{"compound": "Co2PdRu", "space_group": "P21/m", "method": "PET-OMat-S (machine-learned potential)", "remark": "without LO-TO splitting", "ω_max(Γ) [cm-1]": 242}
{"compound": "MgPt4Zn3", "space_group": "I4/mmm", "system": "-2.4% biaxial strain in the (100) plane", "method": "SOGGA", "DOS near EF (about ±0.2 eV) [states/eV per atom]": 0.212, "energy relative to the unstrained structure [meV/atom]": 14.37, "average in-plane stress (σxx + σyy)/2 (tensile > 0) [GPa]": -7.045}
{"compound": "C10H10F6ClN2P", "space_group": "C2/m", "method": "r²SCAN+rVV10+SOC", "remark": "doubtful", "hole eff. mass (directional harmonic avg.) [m_0]": 6.184}
{"compound": "hafnium diantimonide (HfSb2)", "space_group": "Pnma", "lab value": "HfSb2 (Pnnm): volume = 24.00 Å³/atom (diffraction)", "method": "MACE-MPA-0 (machine-learned potential)", "atomic volume [Å³ per atom]": 23}
{"compound": "magnesium boron nitride (Mg3BN3)", "space_group": "P4/mmm", "system": "+1.5% (100) biaxial strain", "lab value": "unstrained Mg3BN3 (P63/mmc): volume = 12.46 Å³/atom (diffraction)", "method": "PET-MAD-S 1.6 (machine-learned potential)", "atomic volume [Å³ per atom]": 11}
{"compound": "ZrSiC2", "space_group": "P3m1", "method": "HSE06@PBE", "calculated min. direct gap [eV]": 1.052}
{"compound": "Ru4Ta5W", "space_group": "P4/mmm", "method": "r²SCAN+SOC", "atomic volume [Å³ per atom]": 16}
{"compound": "CoNiY2", "space_group": "P4/mmm", "method": "r²SCAN+SOC", "magnetic moment per atom [μB per atom]": 0.2}
{"compound": "AgCuIr4", "space_group": "Amm2", "system": "-1.2% uniaxial strain parallel to [010]", "method": "r2SCAN meta-GGA", "DOS near EF (about ±0.2 eV) [states/eV per atom]": 1.120, "energy relative to the unstrained structure [meV/atom]": 1.839, "axial stress under uniaxial loading (tensile positive) [GPa]": -3.926}
{"compound": "In4Ni", "space_group": "I4/mmm", "method": "MS0", "DOS near EF (about ±0.2 eV) [states/eV per atom]": 0.433}
{"compound": "Ag2CoNiAl4", "space_group": "P4mm", "system": "on the lattice of Ru2CoNiAl4", "method": "PET-OMat-S (machine-learned potential)", "elastic constant C44 [GPa]": 111.2, "Poisson's ratio (Voigt–Reuss–Hill average)": 0.364, "longitudinal wave velocity of the polycrystalline aggregate [km/s]": 6.194, "S-wave velocity of the polycrystalline material [km/s]": 2.867, "elastic Debye temperature θD [K]": 411.4}
{"compound": "UWB4", "space_group": "Cmmm", "method": "GGA-PBEsol", "spin polarization around the Fermi energy [%]": 9.59, "largest atomic spin magnetic moment [μ_B]": 0.455}